## triclinic BaCrHfO6 [P-1, #2]
r2SCAN results
volume: 14.1 Å³ per atom

## monoclinic V3As2Se3 [P21/m, #11]
r2SCAN+rVV10 results
remark: the magnetic order is undecided
net magnetic moment: 0.37 μB per atom

## TiVN2 [P2/c]
r2SCAN results
formation energy: -1.62 eV per atom

## orthorhombic Ba2La4CuPtO10 [Cmmm, #65]
r2SCAN+U results
remark: the magnetic order is undecided
largest atomic moment: 0.63 μB
magnetisation: 0.04 T
lead of parallel spins over the best other order: 0.0 meV per magnetic atom

## BiRuTcO6 [P-31c]
r2SCAN results
calculated band gap: 0.15 eV

## tetragonal MnInAl2 [P4/mmm, #123]
r2SCAN results
largest atomic moment: 3.28 μB
magnetisation: 0.54 T
size of the spin polarisation at Fermi level: 18 %
lead of parallel spins over the best other order: 26 meV per magnetic atom

## VMoCoAgZnSi [Pm]
r2SCAN results
density: 8.07 g/cm³
energy above competing phases: 163 meV/atom
cohesive energy: 4.17 eV/atom
states at Fermi level: 0.42 per eV per atom

## monoclinic Ti2FeCoSi [Cm, #8]
r2SCAN results
density: 6.06 g/cm³
energy above competing phases: 66 meV/atom
cohesive energy: 5.20 eV/atom
states at Fermi level: 0.64 per eV per atom

## tetragonal Cd2SnSiP4 [I-4, #82]
r2SCAN results
formation energy: -0.23 eV per atom

## hexagonal NbVSe2 [P63/mmc, #194]
r2SCAN+rVV10 results
largest atomic moment: 2.27 μB
magnetisation: 0.00 T
size of the spin polarisation at Fermi level: 0.00 %
lead of parallel spins over the best other order: -261 meV per magnetic atom

## CuO [C2/c]
r2SCAN+U results
volume: 9.7 Å³ per atom
measured: CuO (Cc): volume 10.19 Å³/atom (diffraction)

## monoclinic Cu3AlO6 [C2/m, #12]
r2SCAN results
volume: 9.7 Å³ per atom

## orthorhombic MnCrF7 [C2221, #20]
r2SCAN+U+rVV10 results
formation energy: -2.67 eV per atom

## orthorhombic Hf4VO8 [Pmmn, #59], double counting: following, bands: pbesol, kelvin: 600
PBEsol+DMFT at 600 K results
magnetic ions' share of the states at the poorer edge of the gap by DMFT, taken as 0 if there is no gap or a wide band sets it: 0.00 %

## CrTiSe2 [P-3m1]
r2SCAN results
largest atomic moment: 3.62 μB
magnetisation: 0.00 T
size of the spin polarisation at Fermi level: 0.00 %
lead of parallel spins over the best other order: -13 meV per magnetic atom

## Ni2IrO5 [Pnna]
r2SCAN+U results
volume: 10.0 Å³ per atom